First-principles data

- Sc4SnO8 [C2/m], on the lattice of Ga4SnO8: r2SCAN meta-GGA static permittivity 13
- AgPt2Cu [Pmmm]: DFT (PBEsol) energy of formation 0.0 eV/atom
- NbAgCo3Ni [R3m], (0001) in-plane biaxial strain of +1.5%: PBEsol+DMFT calculated band gap 0.0 eV
- YScO4 [Cm], +2% biaxial strain parallel to (010), zero out-of-plane strain: HSE06 hybrid DFT calculated smallest direct gap 5.455 eV
- rock salt SnTe [Fm-3m]: DFT (PBEsol) bulk modulus 48 GPa; vs experimental value: bulk modulus = 43.3 GPa (cubic, single crystal, 250 K, from single-crystal elastic constants)
- VPdGa2 [P4/mmm]: HSE06 hybrid DFT density of states within about 0.2 eV of the Fermi level 0.392 states/eV per atom, mean Fermi velocity 5.135 10⁵ m/s, shear modulus (Hill average) 61.09 GPa, Young's modulus (Hill average) 163.1 GPa, elastic constant C11 291.3 GPa, elastic constant C12 63.65 GPa
- ordered W0.5Mo0.5Si2 [P4/mmm]: HISS density of states within about 0.4 eV of the Fermi level 0.053 states/eV per atom
- Sn2PbSSeTe [I4mm]: r2SCAN+SOC energy of mixing from Pb3SSeTe and Sn3SSeTe in the I4mm structure -9.108 meV/atom
- cinnabar-type HgSe [P3_221], (11-20) in-plane biaxial strain of -1.5%: r2SCAN+D3(BJ) (remark: without LO-TO splitting) top optical phonon 223 cm-1; vs experimental value: unstrained HgSe (F-43m): highest zone-centre phonon = 132 cm⁻¹ (far-infrared reflectivity)
- ordered In0.25Ga0.75N [R3m]: r2SCAN+D4 volume 12 Å³/atom
- Ti3N2O3 [Cmcm]: r2SCAN meta-GGA (remark: without LO-TO splitting) top optical phonon 742 cm-1
- BaFe2C2 [I4/mmm]: MACE-MPA-0 (machine-learned potential) volume 14 Å³/atom
- Zr8FeNi3 [P422]: BLYP (remark: doubtful: it includes the strain energy of another functional's geometry) energy of mixing from Zr2Ni and Zr2Fe in the I4/mcm structure 6.323 meV/atom
- Li3Ga [Fm-3m], (110) in-plane biaxial strain of -1.2%: MS2 volume 15 Å³/atom
- CsInRuH6 [P312]: SevenNet-0+D3(BJ) (machine-learned potential) volume 14 Å³/atom
- B2NAs [P-4m2], ε = +1.6% along [001], all other strain components zero: HSE06 hybrid DFT mean distance to the nearest neighbour 1.781 Å, shortest distance from N to its first shell of neighbours 1.713 Å, longest distance from N to its first shell of neighbours 1.713 Å